First-principles data

When RhAu (I41/amd) is calculated with vdW-DF, the volume is 17.2 Å³/atom. We ran r2SCAN on PbGe₂Te₃ (Cm, monoclinic) (-1% isotropic strain within the (001) plane) and found that its volume is 30.9 Å³/atom. When ordered Ge₀.₆₂₅Si₀.₃₇₅ (Pm, monoclinic) (+2.4% isotropic strain within the (001) plane) is calculated with r2SCAN, the volume is 22.5 Å³/atom. When PbTe (P63/mmc) is calculated with MACE-MPA-0 (machine-learned potential), the volume is 35.8 Å³/atom. Experimentally, PbTe (Fm-3m) has a volume of 33.73 Å³/atom (diffraction). When CuAu-ordered InCuTe₂ (P4̄m2, tetragonal) is calculated with PBEsol, the volume is 29.6 Å³/atom. Experimentally, InCuTe2 (I-42d) has a volume of 29.33 Å³/atom (diffraction). We ran HSE06 on TaCu (P4/nmm, tetragonal) and found that its volume is 15.2 Å³/atom. When TiIrNiZn (I-4m2) is calculated with r2SCAN, the volume is 13.3 Å³/atom. When BeHgZnSe₃ (Imm2, orthorhombic) is calculated with MS0, the volume is 22.6 Å³/atom. When CaMg₂H₆ (P4/mmm, tetragonal) (+0.8% isotropic strain within the (110) plane) is calculated with PBEsol, the volume is 11.8 Å³/atom. When Ba₂PdH₄ (I4/mmm, tetragonal) is calculated with r2SCAN, the volume is 17.8 Å³/atom. We ran vdW-DF-cx on SiSe₂ (P3̄m1, trigonal) and found that its volume is 21.3 Å³/atom. In the lab, SiSe2 (Ibam) shows a volume of 28.25 Å³/atom (diffraction). When ordered Mg₀.₂₅Zn₀.₇₅O (P4̄3m, cubic) (pressure: 6 GPa) is calculated with PET-MAD-S 1.6+D3(BJ) (machine-learned potential), the volume is 11.2 Å³/atom. We ran r2SCAN on Hf₆Al₃CN₂ (C2/m, monoclinic) and found that its volume is 15.9 Å³/atom. We ran HSE06 on Ba₂TiSnS₆ (Fm3̄m, cubic) and found that its volume is 23.6 Å³/atom. When ZrIrRhNi (Pmmm, orthorhombic) is calculated with r²SCAN+rVV10, the volume is 14.5 Å³/atom. We ran PET-OMat-S (machine-learned potential) on ordered MgSe₀.₅Te₀.₅ (R3m, rhombohedral) and found that its volume is 30.6 Å³/atom.